First-principles data

| Compound | Space group | Case | Theory | Remark | Result | experiment |
|---|---|---|---|---|---|---|
| Al2AsSb | Ima2 | - | LAK | doubtful: it includes the strain energy of another functional's geometry | total energy with respect to the P-4m2-ordered phase 3.897 meV per atom | - |
| zinc-blende BP | - | under uniaxial strain of -1.5% in the [111] direction, other dimensions fixed | PBE+D3(BJ) | - | static relative permittivity 9 | unstrained BP (F-43m): static permittivity = 11 |
| PtPdSe<sub>2</sub> | R3m | - | rev-vdW-DF2 | - | heat of formation -0.2 eV/atom | - |
| MgCd2ZnS4 | P3m1 | - | PBE | doubtful: it includes the strain energy of another functional's geometry | heat of formation -0.9 eV/atom | - |
| Nb2CN | Pmmn | +1% uniaxial strain along [001] | r2SCAN | - | average DOS within approximately ±0.2 eV of the Fermi level 0.400 states/eV per atom | - |
| rock-salt TiN | Fm-3m | - | WC | - | average DOS within approximately ±0.2 eV of the Fermi level 0.422 states/eV per atom; average Fermi velocity 7.072 10⁵ m/s | - |
| PbZrSr<sub>2</sub>O<sub>6</sub> | Amm2 | - | PBEsol | - | electron band mass 0.27 m_e | - |
| MgCdF4 | Cmmm | +1% biaxial strain in the (001) plane | PBE | - | average volume per atom 14 Å³ per atom | - |
| Ta3VO10 | Pm | at 10 GPa | PBEsol | - | a-axis lattice constant 3.824 Å; cell parameter along the b axis 3.729 Å; unit-cell edge length c 12.53 Å; mass per unit volume 7.006 g/cm³; mean NN distance 1.842 Å; shortest bond length from V to its first coordination sphere 1.606 Å | - |
| WSeTe | P3m1 | (0001) plane strained biaxially by -2.4% | PBE+rVV10L | - | computed bandgap energy 0.4 eV | - |
| V<sub>2</sub>WHfO<sub>8</sub> | Cmm2 | - | PBEsol+U | - | average DOS within approximately ±0.4 eV of the Fermi level 0.271 states/eV per atom; spin polarization near the Fermi level 84.58 %; largest local magnetic moment (spin contribution) 1.827 μ_B | - |
| K2Br3 | R-3c | at 2 GPa | PBEsol | - | a-axis lattice constant 8.483 Å; unit-cell edge length c 14.59 Å; mass per unit volume 3.483 g/cm³; mean NN distance 3.100 Å; shortest bond length from Br to its first coordination sphere 3.100 Å; longest Br bond length in the first coordination shell 3.121 Å | - |
| NbP | P-6m2 | - | r2SCAN | - | average DOS within approximately ±0.2 eV of the Fermi level 0.218 states/eV per atom; average Fermi velocity 3.490 10⁵ m/s; arithmetic mean of the Voigt and Reuss shear moduli 119.5 GPa; E<sub>VRH</sub> 296.9 GPa; relative energy E<sub>rel</sub> (reference: I41md structure) 7.36 meV per atom; ν (Hill average) 0.243 | - |
| CdI2-type SnSe<sub>2</sub> | - | under uniaxial strain of -2.25% in the [1-100] direction, other dimensions fixed | LDA | without LO-TO splitting | top zone-centre optical mode 250 cm^-1 | - |
| CdPb<sub>4</sub>Se<sub>3</sub>Te<sub>2</sub> | Cm | - | GFN1-xTB (tight binding) | - | K<sub>0</sub> 73 GPa | - |
| epsilon-SnAg<sub>3</sub> | - | - | PET-OMat-S (machine-learned potential) | - | average volume per atom 19 Å³ per atom | volume = 18.49 Å³/atom (diffraction) |
| ordered Cd<sub>0.5</sub>Zn<sub>0.5</sub>S | P-4m2 | - | PBE | without LO-TO splitting | top zone-centre optical mode 291 cm^-1 | - |
| GeSi<sub>2</sub>O<sub>6</sub> | C222 | - | vdW-DF-cx | - | electron band mass 0.70 m_e | - |
| NiPd<sub>2</sub>CoGe<sub>4</sub> | Pm | under 12 GPa | MACE-MPA-0 (machine-learned potential) | - | average volume per atom 14 Å³ per atom | - |
| GeBi<sub>2</sub>Se<sub>2</sub>Te<sub>2</sub> | Imm2 | - | PET-OMAD-S (machine-learned potential) | - | average volume per atom 30 Å³ per atom | - |
| MnBaSb<sub>2</sub> | I4/mmm | (100) plane strained biaxially by -2.4% | PBEsol | - | unit-cell edge length c 23.42 Å; mass per unit volume 6.495 g/cm³; mean NN distance 2.965 Å; shortest bond length from Mn to its first coordination sphere 2.658 Å; longest Mn bond length in the first coordination shell 2.681 Å; out-of-plane strain ε<sub>⊥</sub> for the (100) orientation 1.708 % | unstrained MnBaSb2 (D023, I4/mmm): a = 4.53, c = 24.34 Å |
| Pb2SnHfO6 | P4/mmm | on the lattice of Pb2SnTiO6 | PBEsol | doubtful | electron band mass 0.26 m_e | - |
| LuY<sub>2</sub>LaO<sub>6</sub> | Pm | - | MACE-MPA-0+D3(BJ) (machine-learned potential) | - | heat of formation -3.7 eV/atom | - |
| fcc Ti | - | - | PET-OMat-S (machine-learned potential) | - | arithmetic mean of the Voigt and Reuss shear moduli 35.24 GPa; E<sub>VRH</sub> 93.11 GPa; highest Gamma-point phonon wavenumber of the calculated cell 190.2 cm^-1; ν (Hill average) 0.321; v<sub>L</sub> (polycrystal) 5.384 km s⁻¹; transverse wave speed c<sub>T</sub> in a polycrystalline solid 2.764 km s⁻¹ | Ti (P63/mmc): shear modulus = 43.8 GPa (293 K, isotropic aggregate), Young's modulus = 116 GPa (ultrasonic pulse-echo), Poisson's ratio = 0.32 (polycrystal, 295 K), longitudinal speed of sound = 6100 m/s (typical value); Ti (phase not stated): transverse speed of sound = 3125 m/s (polycrystal, 293 K, isotropic, unbounded solid) |